First-principles data

Formula & Space group & System & Method & Average volume per atom [Å3/atom] & expt. \\
\hline
Y$_{2}$MoWO$_{8}$ & C2 & - & HSE03 & 12 & - \\
Ti$_{2}$MoGe$_{2}$Si$_{4}$ & C222 & - & optPBE-vdW & 15 & - \\
RbLiCdO$_{2}$ & P3m1 & - & DFT-r2SCAN & 16 & - \\
Sn$_{4}$STe$_{3}$ & R$\bar{3}$m & +1% uniaxial deformation along [11$\bar{2}$0] & PET-OMAD-S (machine-learned potential) & 29 & - \\
NbMo2CN2 & Amm2 & - & DFT-r2SCAN & 10 & - \\
MgCd2SeSTe & #8 & - & DFT-r2SCAN & 29 & - \\
BaMnSO & P21/m & -1% biaxial strain in the (010) plane & r2SCAN+rVV10 & 19 & - \\
IrRuCuAl & F$\bar{4}$3m & - & SCAN & 13 & - \\
Pb$_{5}$Si$_{2}$C & Cmm2 & - & optB88-vdW & 30 & - \\
Ta$_{3}$Se & Pm$\bar{3}$n & - & PET-OMat-S (machine-learned potential) & 18 & - \\
BeCd$_{2}$S$_{3}$ & P$\bar{3}$m1 & - & DFT-r2SCAN & 18 & - \\
GaAlP2 & R3m & at 1.5 GPa & GFN1-xTB (tight binding) & 21 & - \\
tetragonal AGS & - & - & DFT-r2SCAN & 21 & volume = 21.15 Å³/atom (diffraction) \\
Sr$_{4}$OSe$_{3}$ & R$\bar{3}$m & - & DFT-r2SCAN & 27 & - \\
RbMgBi & P4/nmm & - & DFT (LDA) & 33 & - \\
AlIn$_{3}$SnO$_{8}$ & Cm & - & DFT-PBEsol & 14 & - \\
Zn$_{2}$ZrO$_{4}$ & Imma & - & r2SCAN+rVV10 & 12 & - \\
MgZnTe$_{2}$ & Pmn2$_{1}$ & - & rSCAN & 31 & - \\
SrYZn2Ga2 & P-3m1 & - & DFT-PBEsol & 22 & - \\
GeMo$_{2}$SiSb$_{2}$ & P$\bar{4}$m2 & - & PET-OMat-S (machine-learned potential) & 18 & - \\
Na$_{4}$ZnP$_{2}$ & R$\bar{3}$m & - & PBEsol+U & 25 & - \\
Rb2PdP2 & Cmcm & - & rev-vdW-DF2 & 29 & - \\
AlB2-type titanium diboride & - & - & optPBE-vdW & 9 & volume = 8.55 Å³/atom (diffraction) \\
Sr$_{2}$CuZn & R3m & - & DFT-PBEsol & 31 & - \\